Simulation summary

* SnI2 [P3m1, #156], [0001], [1-100] shear strain component = +2.25%: DD-RSH-CAM calculated E_g (direct) 2.621 eV [measured: SnI2 (layered 2H-PbI2 type (1T) monolayer, P-3m1): band gap 2.94 eV (monolayer, film, scanning tunnelling spectroscopy)]